Task: estimate the GGA-PBEsol result for Y2C [R-3m] (at 4.5 GPa).
Answer: e-ph resistivity at 300 K (I ∥ ab) 40.46 uOhm cm, c-axis ρ$_{e}$-ph at 300 K 80.30 uOhm cm, electron-phonon coupling parameter 0.304 and electronic MFP λ$_{e}$ (T = 300 K) 3.834 nm
As measured, Y2C (R-3m) at ambient pressure has a resistivity of 446 μΩ cm (293 K).

Q: What does r²SCAN give for GaTi$_{2}$ [P6$_{3}$/mmc, hexagonal]?
A: The e-ph resistivity at 300 K (I ∥ ab) is 97.06 uOhm cm, the c-axis ρ$_{e}$-ph at 300 K is 36.01 uOhm cm, the electron-phonon coupling parameter is 0.684 and the electronic MFP λ$_{e}$ (T = 300 K) is 1.984 nm.

Q: What does GGA-PBEsol give for C15 Zn$_{2}$Zr (uniaxially strained by -1% along [001])?
A: The e-ph resistivity at 300 K (I ∥ ab) is 68.82 uOhm cm, the c-axis ρ$_{e}$-ph at 300 K is 69.63 uOhm cm and the electronic MFP λ$_{e}$ (T = 300 K) is 1.737 nm.

Q: What does GGA-PBEsol give for L12 Ni$_{3}$Ge (uniaxially strained by +0.8% along [111]) (remark: doubtful)?
A: The e-ph resistivity at 300 K (I ∥ ab) is 37.05 uOhm cm, the c-axis ρ$_{e}$-ph at 300 K is 38.12 uOhm cm, the electron-phonon coupling parameter is 0.103 and the electronic MFP λ$_{e}$ (T = 300 K) is 12.11 nm.

Task: estimate the GGA-PBEsol result for kotulskite (PdTe) (uniaxially strained by -2.4% along [0001]).
Answer: e-ph resistivity at 300 K (I ∥ ab) 23.01 uOhm cm, c-axis ρ$_{e}$-ph at 300 K 16.15 uOhm cm, electron-phonon coupling parameter 0.649 and electronic MFP λ$_{e}$ (T = 300 K) 5.634 nm
Measurements on unstrained PdTe (NiAs-type hexagonal, P63/mmc) find a resistivity of 61.7 μΩ cm (single crystal, 300 K, four-probe resistivity). Measurements on unstrained PdTe (P63/mmc) find an electron–phonon coupling constant of 0.7 (polycrystal, by McMillan's formula, McMillan formula from Tc and a Debye temperature of 200 K).

Q: What does GGA-PBEsol give for Co$_{2}$LaB$_{2}$ [I4/mmm, tetragonal]?
A: The e-ph resistivity at 300 K (I ∥ ab) is 25.05 uOhm cm, the c-axis ρ$_{e}$-ph at 300 K is 15.64 uOhm cm, the electron-phonon coupling parameter is 0.325 and the electronic MFP λ$_{e}$ (T = 300 K) is 7.276 nm.
In the lab, it shows a resistivity of 70 μΩ cm (polycrystal, 300 K, DC four-probe).

Task: estimate the GGA-PBEsol result for Al$_{3}$Pt$_{2}$ [P$\bar{3}$m1, trigonal] (uniaxially strained by +1% along [0001]).
Answer: e-ph resistivity at 300 K (I ∥ ab) 5.368 uOhm cm, c-axis ρ$_{e}$-ph at 300 K 9.608 uOhm cm, electron-phonon coupling parameter 0.170 and electronic MFP λ$_{e}$ (T = 300 K) 29.21 nm

Q: What does r²SCAN give for AlB2-type TiB$_{2}$ (biaxial ε$_{∥}$ = -1.5%, (0001) plane)?
A: The e-ph resistivity at 300 K (I ∥ ab) is 5.260 uOhm cm, the c-axis ρ$_{e}$-ph at 300 K is 6.566 uOhm cm, the electron-phonon coupling parameter is 0.107 and the electronic MFP λ$_{e}$ (T = 300 K) is 42.92 nm.
Measurements on unstrained TiB2 (P6/mmm) find a resistivity of 6.7 μΩ cm (single crystal, 298 K, 16.5 and 90 deg orientation to growth axis) and a resistivity of 6.5 μΩ cm (single crystal, along c, 293 K).

Q: What does GGA-PBEsol give for Li [Im$\bar{3}$m, cubic] (-2.25% biaxial strain parallel to (111), zero out-of-plane strain) (remark: doubtful: differences from other cells or methods may come from unequal k-meshes, smearings or other settings)?
A: The e-ph resistivity at 300 K (I ∥ ab) is 11.39 uOhm cm, the c-axis ρ$_{e}$-ph at 300 K is 12.36 uOhm cm, the electron-phonon coupling parameter is 0.501 and the electronic MFP λ$_{e}$ (T = 300 K) is 10.92 nm.
Experimentally, unstrained Li (Im-3m) has a resistivity of 8.55 μΩ cm (273 K, conductivity). Experimentally, unstrained Li (bcc, Im-3m) has a resistivity of 9.26 μΩ cm. Experimentally, unstrained Li (phase not stated) has an electron–phonon coupling constant of 0.45 (point-contact (transport-like) lambda, free-electron model, point-contact spectroscopy).

Task: estimate the r²SCAN result for rock salt ScS (uniaxially strained by +0.8% along [001]).
Answer: e-ph resistivity at 300 K (I ∥ ab) 35.24 uOhm cm, c-axis ρ$_{e}$-ph at 300 K 39.83 uOhm cm, electron-phonon coupling parameter 0.972 and electronic MFP λ$_{e}$ (T = 300 K) 2.450 nm
Measurements on unstrained ScS (Fm-3m) find a resistivity of 20 μΩ cm (300 K). Measurements on unstrained ScS (rocksalt, Fm-3m) find an electron–phonon coupling constant of 0.61 (ceramic, by McMillan's formula, specific heat with McMillan formula).

Q: What does GGA-PBEsol give for AuCu3-type In$_{3}$Y (biaxial ε$_{∥}$ = +1.5%, (001) plane)?
A: The e-ph resistivity at 300 K (I ∥ ab) is 14.07 uOhm cm, the c-axis ρ$_{e}$-ph at 300 K is 12.08 uOhm cm, the electron-phonon coupling parameter is 0.440 and the electronic MFP λ$_{e}$ (T = 300 K) is 9.643 nm.
In the lab, unstrained In3Y (Pm-3m) shows a resistivity of 8 μΩ cm (single crystal, 295 K, four-wire resistance).

Task: estimate the GGA-PBEsol result for MoTiTa [P3m1, trigonal] (in the TaWMo lattice).
Answer: e-ph resistivity at 300 K (I ∥ ab) 28.12 uOhm cm, c-axis ρ$_{e}$-ph at 300 K 20.04 uOhm cm, electron-phonon coupling parameter 0.644 and electronic MFP λ$_{e}$ (T = 300 K) 3.784 nm

Task: estimate the r²SCAN result for BaAu5 [P6/mmm].
Answer: e-ph resistivity at 300 K (I ∥ ab) 45.75 uOhm cm, c-axis ρ$_{e}$-ph at 300 K 16.57 uOhm cm, electron-phonon coupling parameter 0.737 and electronic MFP λ$_{e}$ (T = 300 K) 5.158 nm

Q: What does GGA-PBEsol give for CuAl [P$\bar{6}$m2, hexagonal]?
A: The e-ph resistivity at 300 K (I ∥ ab) is 7.951 uOhm cm, the c-axis ρ$_{e}$-ph at 300 K is 7.064 uOhm cm, the electron-phonon coupling parameter is 0.246 and the electronic MFP λ$_{e}$ (T = 300 K) is 19.00 nm.
In experiments on CuAl (C2/m), the resistivity is 8.7 μΩ cm (295 K). In experiments on CuAl (body-centered orthorhombic), the resistivity is 11.4 μΩ cm.

Task: estimate the r²SCAN result for hcp Mg.
Answer: e-ph resistivity at 300 K (I ∥ ab) 4.398 uOhm cm, c-axis ρ$_{e}$-ph at 300 K 3.717 uOhm cm, electron-phonon coupling parameter 0.230 and electronic MFP λ$_{e}$ (T = 300 K) 26.91 nm
Experiment gives it a resistivity of 4.6 μΩ cm (single crystal, in the basal plane), a resistivity of 3.85 μΩ cm (hcp, single crystal, along c, 293 K) and an electron–phonon coupling constant of 0.28 (point-contact (transport-like) lambda, free-electron model, point-contact spectroscopy).

Q: What does GGA-PBEsol give for Ti$_{2}$CS [P6$_{3}$/mmc, hexagonal] (at 10 GPa)?
A: The e-ph resistivity at 300 K (I ∥ ab) is 11.87 uOhm cm, the c-axis ρ$_{e}$-ph at 300 K is 13.54 uOhm cm, the electron-phonon coupling parameter is 0.113 and the electronic MFP λ$_{e}$ (T = 300 K) is 23.61 nm.
Experiment gives Ti2CS (211 MAX phase, P63/mmc) at ambient pressure a resistivity of 52 μΩ cm (300 K).

Task: estimate the r²SCAN result for D022-Ga$_{3}$Ti.
Answer: e-ph resistivity at 300 K (I ∥ ab) 11.60 uOhm cm, c-axis ρ$_{e}$-ph at 300 K 12.84 uOhm cm, electron-phonon coupling parameter 0.232 and electronic MFP λ$_{e}$ (T = 300 K) 12.62 nm

Q: What does GGA-PBEsol give for Nb$_{2}$CAs MAX phase?
A: The e-ph resistivity at 300 K (I ∥ ab) is 18.94 uOhm cm, the c-axis ρ$_{e}$-ph at 300 K is 14.27 uOhm cm, the electron-phonon coupling parameter is 0.422 and the electronic MFP λ$_{e}$ (T = 300 K) is 7.619 nm.
Experimentally, Nb2CAs (P63/mmc) has a resistivity of 130 μΩ cm (211 MAX phase, 300 K).

Task: estimate the GGA-PBEsol result for CaRu2P2 [I4/mmm].
Answer: e-ph resistivity at 300 K (I ∥ ab) 17.67 uOhm cm, c-axis ρ$_{e}$-ph at 300 K 12.33 uOhm cm, electron-phonon coupling parameter 0.247 and electronic MFP λ$_{e}$ (T = 300 K) 11.74 nm

Q: What does r²SCAN give for Os [P6$_{3}$/mmc, hexagonal] (biaxial ε$_{∥}$ = +0.8%, (0001) plane)?
A: The e-ph resistivity at 300 K (I ∥ ab) is 9.417 uOhm cm, the c-axis ρ$_{e}$-ph at 300 K is 5.811 uOhm cm, the electron-phonon coupling parameter is 0.452 and the electronic MFP λ$_{e}$ (T = 300 K) is 7.891 nm.
As measured, unstrained Os (P63/mmc) has an electron–phonon coupling constant of 0.39 (by McMillan's formula). As measured, unstrained Os (hcp, P63/mmc) has a resistivity of 9.66 μΩ cm (298 K). As measured, unstrained Os (hexagonal, P63/mmc) has a resistivity of 9.52 μΩ cm.

Task: estimate the GGA-PBEsol result for hcp Zn.
Answer: e-ph resistivity at 300 K (I ∥ ab) 5.353 uOhm cm, c-axis ρ$_{e}$-ph at 300 K 4.810 uOhm cm, electron-phonon coupling parameter 0.343 and electronic MFP λ$_{e}$ (T = 300 K) 19.98 nm
When it is measured, the resistivity is 5.81 μΩ cm (in the basal plane, 293 K), the resistivity is 6.1 μΩ cm (single crystal, along c) and the electron–phonon coupling constant is 0.38 (by McMillan's formula, from Tc and Debye temperature, mu* = 0.1).

Q: What does GGA-PBEsol give for MoAgIrRu [P3m1, trigonal] (in the RuIrAgCu lattice)?
A: The e-ph resistivity at 300 K (I ∥ ab) is 9.726 uOhm cm, the c-axis ρ$_{e}$-ph at 300 K is 20.76 uOhm cm, the electron-phonon coupling parameter is 0.424 and the electronic MFP λ$_{e}$ (T = 300 K) is 7.002 nm.

Task: estimate the GGA-PBEsol result for rock salt TiC [Fm$\bar{3}$m, cubic] (biaxial ε$_{∥}$ = -1.2%, (001) plane).
Answer: e-ph resistivity at 300 K (I ∥ ab) 11.10 uOhm cm, c-axis ρ$_{e}$-ph at 300 K 12.13 uOhm cm, electron-phonon coupling parameter 0.191 and electronic MFP λ$_{e}$ (T = 300 K) 23.94 nm
As measured, unstrained TiC (Fm-3m) has a resistivity of 52 μΩ cm and a resistivity of 58.8 μΩ cm (298 K).

Task: estimate the r²SCAN result for MoP [P$\bar{6}$m2, hexagonal] (at 6 GPa).
Answer: e-ph resistivity at 300 K (I ∥ ab) 11.41 uOhm cm, c-axis ρ$_{e}$-ph at 300 K 8.315 uOhm cm, electron-phonon coupling parameter 0.272 and electronic MFP λ$_{e}$ (T = 300 K) 11.53 nm